| Formula | Symmetry | Case | Theory | Remark | Result | observed |
|---|---|---|---|---|---|---|
| SbNbO₄ | No. 65 | - | HSE06@PBE | - | calculated band gap Eg 1.41 eV | SbNbO4 (Pna21): band gap 3.12 eV (powder) |
| AsPSe₃ | No. 12 | - | optB88-vdW | without LO-TO splitting | highest optical phonon frequency at Γ 321 1/cm | - |
| simple cubic Bi | - | started as Pm-3m | r2SCAN | - | average volume per atom 34.5 Å³/atom | Bi (R-3m): volume 35.07 Å³/atom (78 K, diffraction) |
| AlAg₂Co | No. 166 | - | PBE | - | E_f 0.22 eV atom⁻¹ | - |
| TiSnPb₂O₆ | No. 160 | - | PBEsol | - | electron effective mass 0.84 m₀ | - |
| ordered Ta₀.₅Nb₀.₅O₂ | No. 65 | - | SevenNet-l3i5 (machine-learned potential) | - | average volume per atom 12.2 Å³/atom | - |
| W₂Si | No. 72 | - | AM05 | - | calculated band gap Eg 0.00 eV | - |
| chalcopyrite SnCdAs₂ | No. 122 | - | revTPSS | - | calculated band gap Eg 0.00 eV | band gap 0.26 eV (chalcopyrite, 0 K) |